DFT results

Formula, Space group, System, Theory, Remark, Mean atomic volume [A^3/atom], lab value
α-Zn3P2, P42/nmc, -, r²SCAN, -, 18, volume 18.59 Å³/atom (diffraction)
As2S2Se, R-3m, -, HSE06+D3, -, 21, -
Cu3Se2, "R32, #155", under 12 GPa pressure, r²SCAN, -, 15, Cu3Se2 (P-421m) at ambient pressure: volume 17.56 Å³/atom (diffraction)
Sc3AsS3, P21/m, -, HISS+SOC, -, 20, -
Zr3GeP, "P-1, #2", -, r²SCAN+rVV10, -, 20, -
Zr4SnS10, "C2/m, #12", -, r²SCAN+D3(BJ), -, 23, -
Na4SeO5, I4, -, PBEsol, -, 12, -
Nb4Co3, "P6/mmm, #191", -, PBEsol, -, 14, -
RhRu7, P-6m2, at 10 GPa, GFN1-xTB (tight binding), -, 15, -
AgNCO, "Cmcm, #63", under 4 GPa pressure, r²SCAN+D3(BJ), -, 13, -
Ni5Cu2Au2, "Immm, #71", +2% (001) biaxial strain, EAM (force field), -, 13, -
Nb3Mo5, "P4/mmm, #123", -, PBEsol, -, 16, -
Zr8Co3Cu, "C222, #21", -1% (010) biaxial strain, MACE-MPA-0 (machine-learned potential), -, 19, -
Y2Ir6B, "Fm-3m, #225", -1% (001) biaxial strain, PET-MAD-S 1.6 (machine-learned potential), -, 15, -
HfTiFe3As2, R3m, -, r²SCAN, -, 14, -
Sc3UCo6Ge2, P3m1, +2% biaxial strain in the (0001) plane, HSE06, -, 14, -
GeSi2, P-3m1, -, GFN1-xTB (tight binding), -, 23, -
CaPbGe2O6, "Fm-3m, #225", -, PBEsol, -, 11, -
BaPdS2, "Cmcm, #63", -, PBEsol, -, 25, -
AuAgPd6In4, "P3m1, #156", -, MS2, -, 17, -
rubidium iodide, "R3m, #160", -, LDA, -, 45, RbI (Fm-3m): volume 49.21 Å³/atom (diffraction)
P2S3, P21/c, -, PET-MAD-S 1.6+D3(BJ) (machine-learned potential), -, 23, -
WTiSn2Se8, "C2/m, #12", -0.5% (001) biaxial strain, PBEsol, -, 24, -
MnFe4Co2Pd, I4/mmm, -, MACE-MPA-0 (machine-learned potential), -, 12, -
CaAgO2, "P4/mmm, #123", -, r²SCAN-L, -, 13, -
mercuric telluride, "P63/mmc, #194", under 4 GPa pressure, revTPSS, -, 32, HgTe (F-43m) at ambient pressure: volume 33.85 Å³/atom (diffraction)
Sr4Al5Cd, Amm2, -, r²SCAN, -, 30, -
Cr2PtPdNi2, "P4/mmm, #123", -, PBEsol, not the ground state; doubtful, 12, -
Fe7Ni, "Cmmm, #65", -, EAM (force field), -, 12, -
tungsten trisulphide, "Pm-3m, #221", +1% [111] uniaxial strain, GFN1-xTB (tight binding), "doubtful: the k-mesh, or the interpolation on it, may be too coarse", 25, -
TlMgSbBr6, "P312, #149", -, vdW-DF3-opt2, -, 34, -
FeNi3Si2, "P-6m2, #187", -, r²SCAN, -, 11, -